First-principles data

crystal; space group; case; functional; remark; result; lab value
KCa15Sb8; P4mm; -; r2SCAN+rVV10; -; "calculated density 3.53 g/cm^3; ΔE vs. competing phases 40 meV atom⁻¹; energy of cohesion 3.38 eV/atom; D(EF) 0.12 per eV per atom"; -
ScWB3; Cmcm; -; r2SCAN; -; "calculated density 8.74 g/cm^3; ΔE vs. competing phases 38 meV atom⁻¹; energy of cohesion 6.83 eV/atom; D(EF) 0.16 per eV per atom"; -
MgGeN2; I-42d; -; r2SCAN; -; theoretical energy gap 3.13 eV; MgGeN2 (Pna21): band gap 4.28 eV (film, optical transmittance)
MgZnGaS3Cl; P2_1/c; -; HSE06; -; magnetization M 0.00 μ_B/atom; -
ZnHfN2; P3m1; -; NEVPT2; -; "E(⁴T_1(F)) of Co²⁺ 0.85 eV; E(⁴T_1(P)) of Co²⁺ 2.38 eV"; -
Y2CrB6; Pbam; (010) surface; r2SCAN; -; work function φ 4.22 eV; -
MoGa2; P6_222; (11-21)-oriented surface; r2SCAN; -; work function φ 4.45 eV; -
RbHf3TiN5; R3m; -; r2SCAN; -; formation energy per atom -1.65 eV/atom; -
HfPd; Pm-3m; -; r2SCAN; -; "shear modulus μ 29 GPa; modulus of elasticity 81 GPa"; -
Sr4Ti3GeO12; R-3m; (10-14)-oriented surface; r2SCAN; -; E_surf 1.26 J m⁻²; -
Ru4AlSi3; Im-3m; -; a learned potential, on slabs that it relaxed and DFT didn't; -; "area-weighted surface energy of the Wulff shape (MLIP-relaxed slabs, no DFT relaxation) 2.49 J m⁻²; area fraction of the dominant facet family in the Wulff shape (MLIP-relaxed slabs, no DFT relaxation) 85 %; flatness of the Wulff polyhedron based on surface slabs relaxed only with a machine-learned force field 1; Wulff shape elongation (MLIP-relaxed slabs, no DFT relaxation) 1; ECS sphericity from MLFF-relaxed slabs without DFT relaxation 0.93"; -
Ag6(TeO6)(O2); R-3; -; r2SCAN; -; "maximum magnetic moment on an individual atom 0.34 μ_B; saturation magnetization 0.00 T; energetic preference for ferromagnetism over the lowest-lying alternative ordering -13 meV per magnetic atom"; -
Mg2SnSiN4; I-42m; point defect H_i; r2SCAN; in a cell of 16 atoms; partial atomic volume of a single added H atom 7.6 Å3; -
CaFe2O4-type CaGa2O4; -; -; HSE06; -; "theoretical minimum direct band gap 5.19 eV; theoretical SOC-corrected band gap 5.10 eV; calculated density 5.63 g/cm^3; ΔE vs. competing phases 43 meV atom⁻¹"; -
Pb(CO3)2; I-42d; -; r2SCAN; -; "shear modulus μ 6 GPa; modulus of elasticity 16 GPa"; -
Ti8N9; C2/m; -; r2SCAN; -; magnetization M 0.00 μ_B/atom; -